InHf [P4/nmm] was studied in optPBE-vdW, where its V/N equals 23.3 A^3/atom. CuNaF2 [P6_3/mmc] was studied in DFT (PBEsol), where its V/N equals 11.5 A^3/atom. gurimite (V2Ba3O8) (+0.75% axial strain in the [1-100] direction) was studied in DFT (PBEsol), where its V/N equals 15.5 A^3/atom. Measurements on unstrained V2Ba3O8 (R-3m) find a volume of 15.70 Å³/atom (diffraction). Within r2SCAN+D3(BJ)-ATM, Zn4Sn3GeN8 [P1] is found to have a V/N of 12.8 A^3/atom. Ti2Te3 [R-3m] was studied in r2SCAN+rVV10, where its V/N equals 26.3 A^3/atom. Within r2SCAN meta-GGA, Nb7Mo [I4/mmm] is found to have a V/N of 17.7 A^3/atom. antiperovskite InTi3N was studied in HSE06 hybrid DFT, where its V/N equals 14.4 A^3/atom. ordered Hf0.5Zr2.5As4 [I-4] was studied in r2SCAN+SOC, where its V/N equals 19.4 A^3/atom. Within r2SCAN meta-GGA, Heusler FeCo2In [Fm-3m] is found to have a V/N of 13.1 A^3/atom. When it is measured, the volume is 11.67 Å³/atom (diffraction). TlRbCs2Cl4 [I4/mmm] was studied in DFT (PBEsol), where its V/N equals 37.3 A^3/atom. HfPtS2Se2 [Cm] was studied in rev-vdW-DF2, where its V/N equals 21.8 A^3/atom. Within HSE06 hybrid DFT, Zn2Ag3La [P6/mmm] is found to have a V/N of 20.5 A^3/atom. Within MS-PBEl, Heusler InCu2Sc [Fm-3m] (-2% equibiaxial strain in (001)) is found to have a V/N of 15.9 A^3/atom. When unstrained InCu2Sc (Fm-3m) is measured, the volume is 16.09 Å³/atom (diffraction). Within DFT (PBEsol), ZrYGe [P4/nmm] is found to have a V/N of 22.4 A^3/atom. Co2FeAl [Fm-3m] (-0.75% uniaxial strain along [111]) was studied in DFT (PBEsol), where its V/N equals 11.1 A^3/atom. Within r2SCAN meta-GGA, Ge3Si7 [R3m] is found to have a V/N of 20.9 A^3/atom. Within AM05, GaSb4P2As3 [I-4m2] is found to have a V/N of 27.4 A^3/atom. GaBaSb [P3m1] was studied in DFT (PBEsol), where its V/N equals 31.0 A^3/atom. Within r2SCAN meta-GGA, TiSi2C3 [P3m1] (-2% axial strain in the [0001] direction) is found to have a V/N of 11.1 A^3/atom. Within r2SCAN meta-GGA, CuZrGe [P6_3/mmc] is found to have a V/N of 16.3 A^3/atom. Within DFT (PBEsol), WMgS4 [P2/c] is found to have a V/N of 20.0 A^3/atom. ordered Mg0.2Cd0.8S0.4Se0.6 [R3m] was studied in r2SCAN meta-GGA, where its V/N equals 26.9 A^3/atom. Within DFT-LDA, ZrGeO4 [I4_1/a] is found to have a V/N of 10.2 A^3/atom. Experimentally, it has a volume of 10.41 Å³/atom (diffraction). Within PET-OMAD-S (machine-learned potential), SrB2C2 [I4/mcm] is found to have a V/N of 11.6 A^3/atom. Within PET-MAD-S 1.6 (machine-learned potential), Al2In2ScZr3 [I4mm] is found to have a V/N of 20.6 A^3/atom. AlMg2CuTe4 [I-42m] was studied in MACE-MPA-0 (machine-learned potential), where its V/N equals 31.3 A^3/atom. ordered Zn0.5Cd0.5Te [Pmc2_1] was studied in DFT-LDA, where its V/N equals 30.3 A^3/atom. Within HSE06+D3, MgSc2Se4 [R-3m] is found to have a V/N of 27.7 A^3/atom. Li2CsP [R-3m] was studied in r2SCAN meta-GGA, where its V/N equals 25.4 A^3/atom. VSe [P6_3/mmc] (-2% axial strain in the [0001] direction) was studied in DFT (PBEsol) (remark: not the ground state), where its V/N equals 16.6 A^3/atom. Measurements on unstrained VSe (P63/mmc) find a volume of 16.59 Å³/atom (diffraction). Within DFT (PBEsol), VCu3SSe3 [R3m] is found to have a V/N of 20.3 A^3/atom. Within HSE06 hybrid DFT, Al5Ga2As2Sb5 [R3m] is found to have a V/N of 27.4 A^3/atom.